Computed values

orthorhombic LaAuSe2 [Pnnm, No. 58] (-3% biaxial strain in the (010) plane) was studied in MN15, where its calculated energy band gap equals 3.46 eV.
Within rSCAN, Sr4BaTe5 [I4/mmm] is found to have a calculated energy band gap of 2.00 eV.
Within DD-r2SCANH, Li2Te [P4/nmm] is found to have a calculated energy band gap of 3.27 eV.
In2S3 [R-3c] was studied in evGW@r2SCAN, where its calculated energy band gap equals 1.51 eV. As measured, In2S3 (I41/amd) has a band gap of 2.12 eV (powder, optical characterisation).
Within r²SCAN, monoclinic Be2Zn4Se2TeS3 [Cm, No. 8] is found to have a calculated energy band gap of 2.18 eV.
Within PBEsol, RbNaZn2As2 [P-3m1] is found to have a calculated energy band gap of 0.37 eV.
orthorhombic HfTa3C4 [Cmmm, No. 65] was studied in r²SCAN, where its calculated energy band gap equals 0.00 eV.
rhombohedral In2SiS [R-3m, No. 166] was studied in r2SCAN-L, where its calculated energy band gap equals 0.00 eV.